Compound  Space group  System  experiment  Theory  Calculated smallest valence-to-conduction band gap at the same k-point [eV]
GaB2N2P  P3m1  fixed AlB2N2P cell  -  r2SCAN0  3.160
LiZnP  F-43m  -  -  r²SCAN  2.193
rock-salt lithium chloride  Fm-3m  +3% biaxial strain parallel to (110), zero out-of-plane strain  unstrained LiCl (Fm-3m): band gap 9.4 eV  GW (G0W0@PBE)  8.558
PbSnTe2  R-3m  -  -  HSE06@PBE  0.534
InAlN2  P3m1  -0.8% biaxial strain parallel to (0001)  Al0.5In0.5N (alloy, wurtzite, P63mc): optical gap 2.56 eV (film, sputtered on sapphire, degenerate n-type 10^20-10^21 cm-3, Burstein-Moss shifted)  GW (G0W0@PBE)  1.849
NaCl-type potassium iodide  -  -  band gap 6.2 eV (rocksalt)  HSE06  5.126
B3 beryllium telluride  -  +1.6% biaxial strain parallel to (001)  unstrained BeTe (F-43m): smallest direct gap 4.1 eV (298 K)  GGA-PBE  3.585
zinc-blende aluminium phosphide  -  at 3 GPa  AlP (F-43m) at ambient pressure: smallest direct gap 3.62 eV (experimental value from Madelung's handbook)  HSE06  4.513
zinc-blende gallium(III) arsenide  F-43m  -3% biaxial strain parallel to (111)  unstrained GaAs (cubic, F-43m): band gap 1.4 eV (298 K)  HSE06@PBE  1.275
GaAlSb2  P-4m2  -  -  TPSS  0.567
Cs2PtC2  P-3m1  -  -  GW (G0W0@LDA)  1.775
MgZnO2  P-4m2  -  MgZnO2 (alloy, P63mc): band gap 4.5 eV (film)  HSE06@PBE  3.741
NaInSe2  R-3m  +3.6% biaxial strain parallel to (0001)  -  PBE+rVV10L  0.773
BeZnSeTe  P3m1  -1.5% biaxial strain parallel to (0001)  -  mBJ  2.597
MgCdS2  P-4m2  +2% biaxial strain parallel to (001)  -  GW (G0W0@PBE)  3.318
MgSe2  Pa-3  on the lattice of MgTe2  -  LAK  2.104
zinc-blende ZnSe  -  -  band gap 2.69 eV (direct)  HSE06@PBE  2.390
ZrSiC2  P3m1  -1.5% biaxial strain in the (0001) plane  -  PBE0  1.838
fluorite-type SrCl2  Fm-3m  at 4.5 GPa  SrCl2 (Fm-3m) at ambient pressure: band gap 7.5 eV (Cl K and L2)  GGA-PBE  5.472
zinc-blende BeS  F-43m  +0.5% uniaxial strain along [110]  -  GGA-PBEsol  5.526
cubic antiperovskite Ca3NSb  -  -  -  r²SCAN  0.723
GaBP2  R3m  -  -  r2SCAN+rVV10  1.489
OsAl2  I4/mmm  +0.5% biaxial strain in the (110) plane  -  GW (G0W0@PBEsol)  1.861
β-cristobalite SiO2  I-42d  at 4 GPa  SiO2 (P42/mnm) at ambient pressure: optical gap 8.75 eV (single crystal, 290 K, optical absorption threshold)  GGA-PBEsol  6.234